## IrAl2 (space group Fm-3m, No. 225)
RPA@r2SCAN results
enthalpy of formation: -0.71 eV/atom

## La2C2N4BrCl (space group Pm, No. 6), 1/1 superlattice
PBEsol results
enthalpy of formation: -1.29 eV/atom

## SrInSnH (space group P3m1, No. 156)
RPA@r2SCAN results
enthalpy of formation: -0.42 eV/atom

## dimolybdenum carbide (Mo2C) (space group P-3m1, No. 164)
rev-vdW-DF2 results
enthalpy of formation: -0.12 eV/atom
measured: Mo2C (β, hexagonal, P63/mmc): formation enthalpy = -46 kJ/mol, or -0.159 eV/atom (298 K)

## RuSiTe4 (space group P21/c, No. 14), 1/1 superlattice
r²SCAN results
enthalpy of formation: -0.03 eV/atom

## CoPb2 (space group I4/mcm, No. 140)
MS-PBEl results
remark: doubtful: it includes the strain energy of another functional's geometry
enthalpy of formation: 0.32 eV/atom

## PtCu3 (space group Pm-3m, No. 221)
AM05 results
remark: doubtful: it includes the strain energy of another functional's geometry
enthalpy of formation: -0.13 eV/atom
measured: formation enthalpy = -43.19 kJ/mol (powder, direct synthesis calorimetry)

## Sb3S2 (space group R-3m, No. 166)
PET-OMat-S (machine-learned potential) results
enthalpy of formation: -0.07 eV/atom

## D022 niobium trialuminide (space group I4/mmm, No. 139)
MS-PBEl results
enthalpy of formation: -0.44 eV/atom

## PbSi5 (space group P21/m, No. 11)
r²SCAN results
enthalpy of formation: 0.20 eV/atom

## delafossite silver aluminate (space group R-3m, No. 166)
PBEsol results
enthalpy of formation: -2.02 eV/atom

## MnFeCo (space group Cmmm), 1 + 1 superlattice
LDA results
remark: doubtful: it includes the strain energy of another functional's geometry
enthalpy of formation: 0.13 eV/atom

## cobalt monosilicide (CoSi) (space group Pnma, No. 62)
AM05 results
remark: doubtful: it includes the strain energy of another functional's geometry
enthalpy of formation: -0.65 eV/atom
measured: CoSi (P213): formation enthalpy = -100.3 kJ/mol

## Ta3Al (space group Cmcm, No. 63)
rSCAN results
enthalpy of formation: -0.19 eV/atom
measured: Ta3Al (phase not stated): formation enthalpy = -37.2 kJ/mol (298 K, Knudsen effusion mass spectrometry)

## InAlSe3 (space group R3m, No. 160)
SevenNet-l3i5+D3(BJ) (machine-learned potential) results
enthalpy of formation: -0.65 eV/atom

## HfSc2Cu (space group P4/mmm, No. 123)
rSCAN results
remark: doubtful: it includes the strain energy of another functional's geometry
enthalpy of formation: -0.10 eV/atom